DFT results

With r2SCAN, for the best-conducting or the mean polarisation, we obtain for KCuTe2 (P4/nmm) (wavelength: 520, thickness: 10) an energy ħω_pl of the lowest plasma resonance (highest-conductivity or mean polarisation) of 2.88 eV.
With r2SCAN+rVV10, we obtain for orthorhombic Cs2FNbO3 (Cmc21, orthorhombic) an atomic volume of 18.2 A^3/atom.
With r2SCAN, we obtain for hexagonal BiPbTl (P-6m2, hexagonal) an atomic volume of 31.3 A^3/atom.
Calculations on trigonal Ba4Ga2Pt (P-3m1, trigonal) with r2SCAN yield a total magnetic moment per atom of 0.00 μB per atom.
Calculations on cubic BaHg2K (Fm-3m, cubic) with PBEsol yield an electron-phonon-coupling-weighted log-average phonon energy of 4.3 meV, a clean-limit London penetration depth of 60 nm, a coherence length ξ of the defect-free superconductor of 176 nm, a relative spread of the superconducting gap Δ_k across the Fermi surface of 28 % and a λ × mean-squared phonon energy of 29 meV².
With r2SCAN, we obtain for orthorhombic NbO4Rb3 (Pmn21, orthorhombic) a volumetric mass density of 3.52 g/cm3, a signed distance to the hull of all other phases (positive above) of 19 meV per atom and a cohesive energy of 4.85 eV per atom.
With r2SCAN, we obtain for rhombohedral LuO2Rb (R-3m, rhombohedral) an atomic volume of 16.2 A^3/atom. In experiments on LuO2Rb (R-3m), the volume is 15.98 Å³/atom (diffraction).
Calculations on tetragonal HfSb2 (P4/nmm, tetragonal) with isotropic Eliashberg theory in PBEsol yield a superconducting T_c within the isotropic approximation to Eliashberg theory of 1.2 K.